Heusler GeLiPd₂
functional: revPBE
speed of sound for longitudinal waves: 4.24 km s⁻¹
shear sound velocity: 1.87 km s⁻¹
TD: 245 K
observed: Debye temperature = 244 K (from the heat capacity's T³ term, on a polycrystal)

orthorhombic copper metagermanate
functional: revPBE+D3
cell volume per atom: 12 Å³/atom
observed: volume = 11.98 Å³/atom (diffraction)

caesium bismuth bromide (Cs₃Bi₂Br₉) (P3̄m1, no. 164)
functional: r²SCAN-L
lattice parameter a: 8.000 Å
unit-cell edge length c: 9.909 Å
observed: a = 7.956, c = 9.841 Å (powder XRD)

I₃KO₁₃V₂ (Ima2, no. 46)
functional: DFT-r2SCAN
theoretical minimum direct band gap: 1.85 eV

Sm2Mn3Sb4S12 (C2/m)
functional: r²SCAN0
remark: 4f moments left out
spin moment per Mn atom: 4.42 Bohr magnetons

In4(P2S6)3 (P21/c)
functional: DFT-PBEsol
lattice parameter a: 6.961 Å
lattice constant b: 10.500 Å
unit-cell edge length c: 18.174 Å
interaxial angle β: 106.82 deg

Mn₂Mo₃O₈ (P6₃mc, no. 186)
functional: rVV10
E_form: -2.0 eV/atom

Tb3Fe5O12 (Ia-3d)
functional: optB88-vdW
lattice parameter a: 12.395 Å
observed: a = 12.45 Å (garnet)

stibnite diantimony trisulfide
functional: DFT-PBE
remark: the highest polar mode's
long-wavelength transverse optical (TO) phonon frequency: 330 cm^-1

α-dimagnesium silicate
functional: B3LYP
bulk modulus B0: 125 GPa
observed: bulk modulus = 127.3 GPa (298 K, isothermal)

Sm2Ti2O5S2 (I4/mmm)
functional: rVV10
cell volume per atom: 16 Å³/atom
observed: volume = 15.22 Å³/atom (diffraction)

carobbiite (potassium fluoride)
functional: DFT-PBEsol
shear modulus (isotropic average): 18.1 GPa
polycrystalline Young's modulus E: 45.9 GPa
ν (polycrystalline): 0.269
elastic stiffness constant C11: 69.7 GPa
elastic stiffness constant C12: 14.8 GPa
elastic stiffness constant C13: 14.8 GPa
observed: shear modulus = 16.7 GPa (NaCl structure, polycrystal, 298 K, Voigt-Reuss-Hill average of single-crystal constants, from single-crystal elastic constants), Young's modulus = 41 GPa, Poisson's ratio = 0.283 (rock salt, 300 K, Hill average of single-crystal constants, ultrasonic pulse), C11 = 65 GPa (rocksalt), C12 = 14.9 GPa (rock salt, single crystal)

Ge₃La₅ (P6₃/mcm, no. 193)
functional: BEEF-vdW
cell volume per atom: 31 Å³/atom

1T-SnSe2 (P-3m1)
functional: DFT-r2SCAN
cell volume per atom: 28 Å³/atom
observed: volume = 25.73 Å³/atom (diffraction)

layered perovskite strontium pyroniobate (Cmc2₁, no. 36)
functional: revPBE+D3
remark: of the electrons alone, at long wavelengths
index of refraction (n): 2.16
birefringence Δn: 0.158
observed: refractive index = 2.16 (at 589 nm, middle principal value)

Na3WO4Cl (P4/nmm)
functional: BEEF-vdW
E_form: -2.2 eV/atom